Simulation summary

Co2 Pd3 (space group Cmmm), moments aligned in the same direction | GGA-PBEsol | near-Fermi-level density of states (DOS, window half-width ≈ 0.4 eV) 1.084 states/eV per atom | spin polarization near the Fermi level -64.84 % | max. atomic spin moment m$_{s}$ 1.919 Bohr magnetons
YCuO3 (space group R-3c), +0.8% biaxial strain in the (0001) plane | HSE12s | volume 10.5 Å³ per atom
Mn2AlB2 MAB phase (space group Cmmm), +2.4% biaxial strain in the (100) plane | SevenNet-0 (machine-learned potential) | volume 9.3 Å³ per atom [measured: unstrained Mn2AlB2 (Cmmm): volume 9.35 Å³/atom (diffraction)]
Cl2 F1 La1 (space group R3m) | SCAN+rVV10 | volume 23.7 Å³ per atom
Co1 Mn1 Ni1 Pt1 (space group Pmmm) | TPSS | volume 12.3 Å³ per atom
Bi2 Ca5 O2 (space group P4/mmm), +3.6% (001) biaxial strain | RS-DDH | calculated band gap 1.42 eV
Co2 Fe1 Sn1 (space group P4/mmm), (001)-plane biaxial strain: +1.6%, cell clamped out of plane | PBEsol+SOC | near-Fermi-level density of states (DOS, window half-width ≈ 0.2 eV) 0.862 states/eV per atom | max. atomic spin moment m$_{s}$ 2.848 Bohr magnetons | maximum on-site orbital magnetic moment (absolute value) 0.078 Bohr magnetons
ordered TaPtSe$_{2.5}$Te$_{1.5}$ (space group P3m1) | OFR2 | near-Fermi-level density of states (DOS, window half-width ≈ 0.4 eV) 0.459 states/eV per atom
Au5 Cu1 (space group P$\bar{6}$2m) | DFT-LDA | formation energy per atom 0.02 eV per atom
Pd2 Sn3 (space group P6$_{3}$/mmc) | r²SCAN | a-axis length 4.351 Å | c 13.13 Å | calculated density 8.781 g/cm3 | average nearest-neighbor distance 2.732 Å | minimum distance from Sn to its nearest neighbors 2.699 Å | longest Sn–neighbour distance in the first coordination sphere 3.453 Å
Ca2 H2 O3 (space group P$\bar{3}$m1), under uniaxial strain of +0.8% in the [11$\bar{2}$0] direction | HSE06+BSE | median optical excitation energy 8.946 eV
Al1 Ir1 Li1 Nb1 (space group F$\bar{4}$3m) | r²SCAN | formation energy per atom -0.74 eV per atom
Br3 Rb1 (space group R$\bar{3}$m) | GGA-PBEsol | calculated band gap 2.06 eV
Al3 Fe4 Mn1 (space group P4/mmm), under uniaxial strain of -2% in the [001] direction | GGA-PBEsol | calculated band gap 0.00 eV
Fe1 Lu1 Zn4 (space group F$\bar{4}$3m) | revTPSS | near-Fermi-level density of states (DOS, window half-width ≈ 0.2 eV) 0.401 states/eV per atom | spin polarization near the Fermi level -83.72 % | max. atomic spin moment m$_{s}$ 1.769 Bohr magnetons
Hf2 Mn1 Se4 (space group C2/m) | r²SCAN | volume 21.8 Å³ per atom
Bi1 Cu2 La1 O4 (space group P$\bar{3}$m1) | GAM | elastic-constant Debye temperature T$_{D}$ 259.7 K
KAlTe2 (space group P42/m) | SOGGA | effective mass of electrons 0.69 m_0
ordered In$_{0.2}$Ga$_{0.8}$P$_{0.4}$As$_{0.6}$ (space group Imm2) | MN12-SX | calculated smallest valence-to-conduction band gap at the same k-point 1.190 eV
brannerite-type ZnV$_{2}$O$_{6}$, -3% (010) biaxial strain | r²SCAN | longest O–neighbour distance in the first coordination sphere 1.859 Å | out-of-plane strain ε$_{⊥}$ for the (010) orientation 2.172 %
Zn2 Zr1 (space group Fd$\bar{3}$m), in the ZrCo$_{2}$ lattice | mBEEF | near-Fermi-level density of states (DOS, window half-width ≈ 0.2 eV) 0.966 states/eV per atom
Hf2 O1 Sn1 (space group Cc) | MACE-MPA-0 (machine-learned potential) | polycrystalline shear modulus in the Voigt-Reuss-Hill approximation 27.69 GPa | Hill-averaged Young's modulus 76.88 GPa | Poisson's ratio ν$_{H}$ in the Hill approximation 0.388 | polycrystalline longitudinal sound velocity 3.648 km/s | transverse wave speed c$_{T}$ in a polycrystalline solid 1.560 km/s | elastic-constant Debye temperature T$_{D}$ 200.5 K
Cu2Au3Sn (space group Cmmm) | HSE12s | calculated band gap 0.00 eV
ordered Cs$_{0.5}$Rb$_{0.5}$MgBi (space group P4mm) | PET-MAD-S 1.6 (machine-learned potential) | c$_{44}$ 9.02 GPa | Poisson's ratio ν$_{H}$ in the Hill approximation 0.226 | polycrystalline longitudinal sound velocity 2.625 km/s | transverse wave speed c$_{T}$ in a polycrystalline solid 1.562 km/s | elastic-constant Debye temperature T$_{D}$ 154.2 K